Computed values

[r2SCAN+rVV10] ZrTiTe₄ [No. 12] (remark: doubtful: it includes the strain energy of another functional's geometry): energy of mixing from ZrTe2 and TiTe2 in the P-3m1 structure = 14.90 meV/atom
[GGA-PBEsol] Nb₂AlN₃ [No. 12], oxygen atom occupying a nitrogen lattice site (next to 3 Al and 3 Nb), 1 in 18: lattice constant a = 10.45 Å, lattice constant b = 2.917 Å, lattice constant c = 8.544 Å, mean distance from the doped site to its 6 nearest neighbours = 2.187 Å, change in volume per atom = 0.041 %
[PBE+D3(BJ)] VSn₂S₂Se₄ [No. 12], 2D sheet, 1 layer: formation energy = -0.37 eV/atom
[PBE+D3(BJ)] (0001) beta-trisilicon tetranitride surface, 4.4 Å film: calculated smallest direct gap = 1.363 eV; vs experimental value: bulk Si3N4 (γ, spinel, Fd-3m): band gap 5.05 eV
[r²SCAN] (001) tetragonal dimanganese arsenide surface, 12.6 Å film: density of states within about 0.2 eV of the Fermi level = 0.575 states/eV per atom, spin polarisation near the Fermi level = -8.95 %, largest spin moment on one atom = 3.899 μB
[PBEsol+D3(BJ)] wurtzite zinc monoselenide: calculated smallest direct gap = 1.238 eV; vs experimental value: band gap 2.8 eV (wurtzite)
[GGA-PBE] (11-20) Ga₂PSb surface [No. 156], 4.1 Å film: surface energy = 0.32 J/m2
[GGA-PBE] (110) rock-salt silver monochloride surface [No. 225], 3.8 Å film (remark: doubtful: it includes the strain energy of another functional's geometry): surface energy = 0.18 J/m2
[GGA-PBEsol] (100) MgZnO₂ surface [No. 31], 6.5 Å film: surface energy = 1.24 J/m2
[MACE-MPA-0 (machine-learned potential)] (100) TiVO₄ surface [No. 65], 9.7 Å film: surface energy = 0.48 J/m2
[GGA-PBE] SrCuP [No. 194]: lattice constant a = 4.140 Å, lattice constant c = 8.557 Å, density = 4.763 g/cm³, mean distance to the nearest neighbour = 2.663 Å, shortest distance between two atoms = 2.390 Å; vs experimental value: a = 4.146, c = 8.376 Å (X-ray diffraction)
[PBE+D3(BJ)] (10-11) ilmenite sodium metaantimonate surface [No. 148], 13.5 Å film: electron affinity = 4.63 eV